Calculated properties

- cubic Ge₃N₄ (I4̄3d, No. 220): MACE-MPA-0 (machine-learned potential) mean atomic volume 12 Å³ per atom
- orthorhombic ZrTiSi₂ (Pmc2₁, No. 26): r²SCAN mean atomic volume 16 Å³ per atom
- AlCu (P4/mmm): PET-OMat-S (machine-learned potential) mean atomic volume 14 Å³ per atom [measured: AlCu (C2/m): volume 14.03 Å³/atom (diffraction)]
- rhombohedral MgZnS₂ (R3m, No. 160): GGA-PBEsol mean atomic volume 21 Å³ per atom
- hexagonal MgFeB₄ (P6/mmm, No. 191): SevenNet-l3i5 (machine-learned potential) mean atomic volume 8 Å³ per atom
- tetragonal AgInSe₂ (P4/nmm, No. 129): r²SCAN mean atomic volume 23 Å³ per atom [measured: AgInSe2 (I-42d): volume 27.27 Å³/atom (diffraction)]
- 3R-NbS2 (R3m): PBE+D3(BJ) mean atomic volume 18 Å³ per atom
- Au: optB88-vdW mean atomic volume 18 Å³ per atom [measured: volume 16.88 Å³/atom (293 K, diffraction)]
- tetragonal TaTiC₂ (P4/mmm, No. 123): PET-OMAD-S (machine-learned potential) mean atomic volume 10 Å³ per atom
- Cs2Pd3Se4 (Fmmm): r²SCAN mean atomic volume 30 Å³ per atom
- Mg3PAs (Pmm2): PET-OMat-S (machine-learned potential) mean atomic volume 23 Å³ per atom
- cubic Ba₂ZrSnO₆ (Fm3̄m, No. 225): MACE-MPA-0 (machine-learned potential) mean atomic volume 15 Å³ per atom
- orthorhombic Ti₂SeS (Imm2, No. 44): PET-MAD-S 1.6 (machine-learned potential) mean atomic volume 16 Å³ per atom
- orthorhombic ScNb₂VB₄ (Amm2, No. 38): r²SCAN mean atomic volume 11 Å³ per atom
- monoclinic ZrO₂ (P2₁/c, No. 14): PET-OMAD-S (machine-learned potential) mean atomic volume 12 Å³ per atom [measured: volume 11.72 Å³/atom (diffraction)]
- Y2Sc2InN5 (C2/m): DFT-LDA mean atomic volume 12 Å³ per atom
- rhombohedral ScGaO₃ (R3c, No. 161): MACE-MPA-0+D3(BJ) (machine-learned potential) mean atomic volume 11 Å³ per atom
- monoclinic Pd₂Pt₂GeSi₃ (Pm, No. 6): GGA-PBE mean atomic volume 16 Å³ per atom
- Ba2OS (R-3m): PBE+D3(BJ) mean atomic volume 26 Å³ per atom
- hexagonal Zr₃O (P6₃22, No. 182): r²SCAN mean atomic volume 18 Å³ per atom [measured: Zr3O (R-3c): volume 17.83 Å³/atom (diffraction)]
- trigonal BaNbSbO₆ (P312, No. 149): r²SCAN mean atomic volume 16 Å³ per atom
- monoclinic Ag₂MgGeTeS₃ (Cc, No. 9): PET-MAD-S 1.6+D3(BJ) (machine-learned potential) mean atomic volume 24 Å³ per atom
- rock-salt LaN (Fm-3m): r²SCAN mean atomic volume 19 Å³ per atom [measured: volume 18.30 Å³/atom (diffraction)]
- rhombohedral GeS (R3m, No. 160): GGA-PBEsol mean atomic volume 19 Å³ per atom [measured: GeS (Pnma): volume 20.54 Å³/atom (diffraction)]
- monoclinic AlInGa₂As₄ (Pm, No. 6): revPBE+D3(BJ) mean atomic volume 24 Å³ per atom
- orthorhombic Nb₂O₅ (Cmmm, No. 65): GGA-PBE mean atomic volume 14 Å³ per atom [measured: Nb2O5 (C2/c): volume 11.91 Å³/atom (diffraction)]
- orthorhombic CuAuIn₂ (Cmmm, No. 65): GGA-PBEsol mean atomic volume 21 Å³ per atom
- HfZr3O8 (Amm2): PET-MAD-S 1.6 (machine-learned potential) mean atomic volume 11 Å³ per atom
- wurtzite ZnTe (P6₃mc, No. 186): GGA-PBE mean atomic volume 30 Å³ per atom [measured: volume 27.59 Å³/atom (diffraction)]
- rhombohedral InGaSe₂ (R3m, No. 160): PET-OMAD-S+D3(BJ) (machine-learned potential) mean atomic volume 25 Å³ per atom
- Tl3Al2GaSe5Te (Cm): r²SCAN+D3(BJ) mean atomic volume 29 Å³ per atom
- hexagonal Mg₃Au (P6₃/mmc, No. 194): EAM (force field) mean atomic volume 23 Å³ per atom [measured: volume 19.72 Å³/atom (diffraction)]